According to r2SCAN, Zn$_{2}$SiO$_{4}$ [I$\bar{4}$2m, No. 121] has a net magnetization of 0.0 μB per atom.

At the r2SCAN+rVV10 level, MgIn2SnP4 [I-4] shows a mean atomic volume of 25 Å³/atom.

In the lab, LaPd2In (P63/mmc) shows a volume of 21.84 Å³/atom (293 K, diffraction). According to r2SCAN, LaPd$_{2}$In [P6$_{3}$/mmc, No. 194] has a mean atomic volume of 22 Å³/atom.

At the r2SCAN, of the electrons alone, at long wavelengths level, SbTeBr [Pnma, No. 62] shows a birefringence Δn of 0.844 and an optical index n of 3.070.

At the r2SCAN+rVV10 level, sodium beryllium phosphate [Pc, #7] shows a ΔE$_{f}$ of -2.6 eV atom⁻¹.

According to r2SCAN, Li$_{7}$TaO$_{4}$F$_{4}$ [I4/mmm, No. 139] has a crystal density of 4.54 g/cc, a formation energy with respect to competing phases of 26 meV/atom and an E$_{coh}$ of 5.03 eV atom⁻¹.

According to PBEsol, from the optical spectrum, Y$_{2}$PtZn [Fm$\bar{3}$m, No. 225] (wavelength: 633, thickness: 10) has a plasma frequency ω$_{p}$ of the free electrons of 3.85 eV.

At the r2SCAN+rVV10 level, Cs$_{3}$Tl$_{5}$ [R3m, No. 160] shows a net magnetization of 0.0 μB per atom.